Within DFT-PBE, AgZn (#221) (on the lattice of CuZn) is found to have an elastic modulus C44 of 127.6 GPa and a Hill-averaged Poisson ratio of 0.400.
zinc metastannate (ZnSnO₃) (#12) was studied in PBE+D3(BJ), where its cell parameter a equals 15.21 Å, its length of lattice vector b equals 3.201 Å, its lattice parameter c equals 5.582 Å, its D_calc equals 5.673 g/cm3, its average nearest-neighbor distance equals 1.978 Å and its β angle of the conventional unit cell equals 90.41 degrees.
Within rev-vdW-DF2, Hf₄SSe₇ (#156) is found to have a cell parameter a of 3.732 Å, a lattice parameter c of 24.64 Å, a D_calc of 7.257 g/cm3, an average nearest-neighbor distance of 2.657 Å, a min. S–1NN distance of 2.558 Å and a d_max from S to its first coordination shell of 2.558 Å.
Within DFT-PBE, KLi₇O₄ (#215) (remark: without LO-TO splitting) is found to have an ω_max(Γ) of 603 1/cm.
Within PET-OMAD-S (machine-learned potential), Ge3Si7 (R3m) (-1.6% biaxial strain in the (010) plane) is found to have a mean atomic volume of 20.3 Å3/atom.
CdHgZn₂S₄ (#156) (-3% biaxial strain in the (0001) plane) was studied in DFT (r2SCAN), where its hole eff. mass (directional harmonic avg.) equals 0.370 m₀.
InVTe₄ (#10) (+1.5% biaxial strain in the (001) plane) was studied in PBE+D3(BJ), where its cell parameter a equals 6.117 Å, its length of lattice vector b equals 3.712 Å, its lattice parameter c equals 7.343 Å, its D_calc equals 6.774 g/cm3, its average nearest-neighbor distance equals 2.726 Å and its min. Te–1NN distance equals 2.658 Å.
Measurements on unstrained LuBa2Cu3O6 (P4/mmm) find a volume of 14.55 Å³/atom (diffraction). Within DFT-PBEsol, LuBa2Cu3O6 (P4/mmm) (-0.8% biaxial strain in the (001) plane) is found to have a mean atomic volume of 14.1 Å3/atom.
LuScTa₂O₈ (#3) (-1.5% biaxial strain in the (001) plane) was studied in MACE-MPA-0+D3(BJ) (machine-learned potential), where its strain energy per atom equals 4.752 meV/atom and its half-trace of the in-plane stress tensor (compression negative) equals -4.300 GPa.
Within DFT (r2SCAN), Mg3Se2Te (P3m1) is found to have a mean atomic volume of 28.6 Å3/atom.
Rb₂Pd₃CrO₆ (#166) was studied in PBE+U, where its cell parameter a equals 6.087 Å and its lattice parameter c equals 19.83 Å.
Within DFT-PBE, InGa₃O₆ (#8) (remark: doubtful) is found to have a hole eff. mass (directional harmonic avg.) of 1.523 m₀.
Measurements on PbTiO3 (P4mm) find a density of 7.9 g/cm³ (single crystal). Within DFT-PBE, lead titanate (PbTiO₃) (#38) is found to have a D_calc of 7.704 g/cm3, an average nearest-neighbor distance of 1.982 Å, a cell parameter a of 3.912 Å, a length of lattice vector b of 5.697 Å, a lattice parameter c of 5.862 Å and an average nearest-neighbor distance at the 6-coordinate Ti site of 2.033 Å.
SnC₂Si₉ (#143) (-2% biaxial strain in the (0001) plane) was studied in HSE06@PBE, where its calculated minimum direct band gap equals 1.620 eV.
Within DFT (r2SCAN), WRe₃S₄Te₄ (#160) is found to have a mean atomic volume of 21.9 Å3/atom.
K₂Mn₂Sn₂O₇ (#162) was studied in PBE+U, where its mean atomic volume equals 15.3 Å3/atom.
Within LAK, HfSn₃O₈ (#47) is found to have a calculated minimum direct band gap of 2.627 eV.
high quartz (silica) (+1.5% biaxial strain in the (10-10) plane) was studied in Vashishta (force field), where its strain energy per atom equals 1.747 meV/atom and its half-trace of the in-plane stress tensor (compression negative) equals 1.362 GPa.
When AgI (phase not stated) is measured, the band gap is 2.8 eV (298 K). NaCl-type silver iodide was studied in PBE0@PBE, where its calculated E_g equals 2.24 eV.
SnSi₂Ge₃ (#156) (-1% uniaxial strain along [1-100]) was studied in DFT (r2SCAN), where its calculated minimum direct band gap equals 0.196 eV.
In experiments on VO2 (P42/mnm), the volume is 9.77 Å³/atom (diffraction). Within DFT-PBE, rutile VO2 (P42/mnm) is found to have a mean atomic volume of 9.9 Å3/atom.
Within SevenNet-l3i5 (machine-learned potential), Mn₃CuF₈ (#10) (remark: without LO-TO splitting) is found to have an ω_max(Γ) of 381 1/cm.
V₂ZrSi₂ (#139) was studied in DFT-PBEsol, where its mean atomic volume equals 14.9 Å3/atom.
Within HSE06@PBE, a nanosheet of LaOBiS₂ is found to have an ionization potential (IP) of 5.54 eV.
Measurements on TiO2 (anatase, I41/amd) find a hole mass of 0.8 m_e (298 K). fluorite titanium dioxide (#225) was studied in DFT-PBE, where its hole eff. mass (directional harmonic avg.) equals 0.576 m₀.
Within PET-OMat-S (machine-learned potential), TaCrAl₁₀ (#149) is found to have an E_f of -0.13 eV per atom.
ilmenite-type manganese metastannate was studied in DFT-PBE, where its maximum atom-resolved spin moment equals 4.818 Bohr magnetons.
MgZnO₂ (#156) was studied in optB88-vdW (remark: without LO-TO splitting), where its ω_max(Γ) equals 540 1/cm.
CsRbI₂ (#164) was studied in DFT-PBE, where its mean atomic volume equals 56.4 Å3/atom.
Experimentally, RbMnF3 (Pm-3m) has a shear modulus of 34.1 GPa (cubic perovskite, 295 K, Hill average of single-crystal elastic constants, ultrasonic pulse), a Poisson's ratio of 0.283 (cubic perovskite, 295 K, Hill average of single-crystal elastic constants, ultrasonic pulse), a longitudinal speed of sound of 5.115 km/s (perovskite, 300 K, Hill average of measured single-crystal constants, ultrasonic pulse) and a transverse speed of sound of 2.81 km/s (perovskite structure, polycrystal). perovskite RbMnF3 (Pm-3m) was studied in LDA+U, where its polycrystalline shear modulus in the Voigt-Reuss-Hill approximation equals 33.50 GPa, its Young's modulus (Voigt–Reuss–Hill average) equals 87.60 GPa, its maximum atom-resolved spin moment equals 4.600 Bohr magnetons, its Hill-averaged Poisson ratio equals 0.307, its longitudinal acoustic velocity (polycrystalline average) equals 5.132 km s⁻¹ and its polycrystalline transverse sound velocity equals 2.706 km s⁻¹.
Experimentally, unstrained ZnS (zincblende, F-43m) has a band gap of 3.66 eV (300 K, direct). Within HSE06@PBE, cubic zinc sulfide (+1% uniaxial strain along [111]) is found to have a calculated E_g of 3.35 eV.
Mg2AsH (R-3m) (at 10 GPa) was studied in CHGNet 0.3.0 (machine-learned potential), where its mean atomic volume equals 14.1 Å3/atom.